[HSE06] SrCe2O4 (R-3m): calculated lowest direct bandgap = 2.64 eV, calculated band-gap energy (incl. SOC) = 2.59 eV
[HSE06] NaCoMnO4 (Pmmn): calculated lowest direct bandgap = 3.45 eV
[HSE06] TaNClF (C2/m): calculated lowest direct bandgap = 3.70 eV, calculated band-gap energy (incl. SOC) = 3.48 eV
[r2SCAN+U] KCuO2 (Cmcm): calculated lowest direct bandgap = 1.86 eV
[HSE06] NaHoTi2O6 (Pmn21) (remark: 4f levels left out): calculated lowest direct bandgap = 4.16 eV, calculated band-gap energy (incl. SOC) = 4.08 eV
[HSE06] Na6O2Te (Pbam): calculated lowest direct bandgap = 2.06 eV, calculated band-gap energy (incl. SOC) = 1.97 eV, density = 2.66 g/cm^3, energy relative to competing phases = 28 meV/atom
[HSE06] Li4Ca3Si2N6 (C2/m): calculated lowest direct bandgap = 3.62 eV
[HSE06] TiS3 (P21/m): calculated lowest direct bandgap = 1.10 eV [measured: band gap 1.3 eV]
[HSE06] MgWN2 (R3m): calculated lowest direct bandgap = 2.53 eV
[HSE06] Sr5Al2Sb6 (Pbam): calculated lowest direct bandgap = 0.59 eV
[HSE06] Na2Ba3HgPo2Te2 (R-3m): calculated lowest direct bandgap = 1.99 eV
[HSE06] Ba4As2Se (Pnma): calculated lowest direct bandgap = 1.60 eV, calculated band-gap energy (incl. SOC) = 1.59 eV
[HSE06] TaBr3Cl (C2/m): calculated lowest direct bandgap = 2.07 eV, calculated band-gap energy (incl. SOC) = 2.04 eV, density = 4.38 g/cm^3, energy relative to competing phases = 28 meV/atom
[HSE06] Ca3N2 (P-3m1): calculated lowest direct bandgap = 2.94 eV [measured: Ca3N2 (α, anti-bixbyite, Ia-3): band gap 1.55 eV]
[HSE06] Lu3GeV8O24 (P1): calculated lowest direct bandgap = 2.35 eV, density = 5.59 g/cm^3, energy relative to competing phases = 90 meV/atom
[HSE06] ScBeAlC2 (P3m1): calculated lowest direct bandgap = 2.45 eV
[HSE06] ordered CdTe0.75S0.25 (Pmm2): calculated lowest direct bandgap = 1.35 eV, calculated band-gap energy (incl. SOC) = 1.14 eV
[HSE06] Ge4Se7F2 (C2): calculated lowest direct bandgap = 2.33 eV
[HSE06] BaO (P63/mmc): calculated lowest direct bandgap = 3.75 eV [measured: BaO (NaCl type, Fm-3m): smallest direct gap 3.98 eV (single crystal, 2 K, direct gap at X point)]
[HSE06] Na3Mg4CdOF11 (Pm): calculated lowest direct bandgap = 4.70 eV, calculated band-gap energy (incl. SOC) = 4.69 eV
[HSE06] V2O5 (I4/m): calculated lowest direct bandgap = 3.88 eV [measured: V2O5 (Pmmn): smallest direct gap 2.3 eV (powder, diffuse reflectance)]
[HSE06] willemite (Zn2SiO4): calculated lowest direct bandgap = 4.78 eV, density = 4.22 g/cm^3, energy relative to competing phases = -42 meV/atom [measured: band gap 5.4 eV (willemite), density 4 g/cm³ (willemite)]
[HSE06] antifluorite Li2S (Fm-3m): calculated lowest direct bandgap = 5.34 eV
[HSE06] YS2 (P21/c): calculated lowest direct bandgap = 1.99 eV, calculated band-gap energy (incl. SOC) = 1.13 eV
[HSE06] Cs3O(PF6) (P4/mbm): calculated lowest direct bandgap = 2.08 eV
[HSE06] Sr3Cd2As2Se2 (R-3m): calculated lowest direct bandgap = 1.38 eV, calculated band-gap energy (incl. SOC) = 1.28 eV
[HSE06] ZnAl3GeN5 (Cm): calculated lowest direct bandgap = 4.34 eV
[HSE06] La3AlO6 (Cmc21): calculated lowest direct bandgap = 5.89 eV, density = 5.79 g/cm^3, energy relative to competing phases = 20 meV/atom
[HSE06] Be3Ge2SiAs6 (Pna21): calculated lowest direct bandgap = 1.54 eV, calculated band-gap energy (incl. SOC) = 1.11 eV
[HSE06] Li4Hg2Al2SiS9 (C2): calculated lowest direct bandgap = 3.23 eV
[HSE06] GaAsO4 (I41md): calculated lowest direct bandgap = 2.38 eV
[HSE06] ordered Ge0.75Si0.25O2 (I-42m): calculated lowest direct bandgap = 5.05 eV, calculated band-gap energy (incl. SOC) = 4.82 eV